Computed values

LAK run on Sn2Si3CGe4 (R3m), +3% biaxial strain in the (0001) plane finished: V/N = 23.7 Å³ per atom
SevenNet-0+D3(BJ) (machine-learned potential) run on ordered Mg0.5Zn0.5F2 (#113) finished: V/N = 11.5 Å³ per atom
DFT (PBEsol) run on Sr2ZrSnO6 (#25) finished: V/N = 13.8 Å³ per atom
MACE-MPA-0+D3(BJ) (machine-learned potential) run on SnGeSi2O8 (P2/m), +2.4% biaxial strain in the (001) plane finished: V/N = 9.6 Å³ per atom
PET-OMAD-S (machine-learned potential) run on silver thiogallate (#115) finished: V/N = 20.9 Å³ per atom; vs observed: AgGaS2 (I-42d): volume 21.15 Å³/atom (diffraction)
DFT (PBEsol) run on ordered Cd0.5Zn0.5O (#156), +1.2% biaxial strain in the (0001) plane finished: V/N = 14.0 Å³ per atom
SevenNet-l3i5 (machine-learned potential) run on Ta (Fm-3m) finished: V/N = 18.8 Å³ per atom; vs observed: Ta (P-421m): volume 18.34 Å³/atom (diffraction)
r2SCAN meta-GGA run on hexagonal diamond silicon, +0.8% uniaxial strain along [0001] finished: V/N = 20.2 Å³ per atom; vs observed: unstrained Si (Fd-3m): volume 20.02 Å³/atom (300 K, diffraction)
PET-OMat-S (machine-learned potential) run on cobalt aluminide (#12), +2% biaxial strain in the (010) plane finished: V/N = 12.4 Å³ per atom
DFT (PBEsol) run on HfTiO4 (P4/nbm), -1.6% biaxial strain in the (001) plane finished: V/N = 10.0 Å³ per atom
CHGNet 0.3.0 (machine-learned potential) run on Cd6S3Se2Te (#123), at 4 GPa finished: V/N = 22.3 Å³ per atom
DFT (PBEsol) run on sodium manganese dioxide (#13), -0.8% biaxial strain in the (010) plane finished: V/N = 10.5 Å³ per atom; vs observed: unstrained NaMnO2 (C2/m): volume 10.70 Å³/atom (diffraction)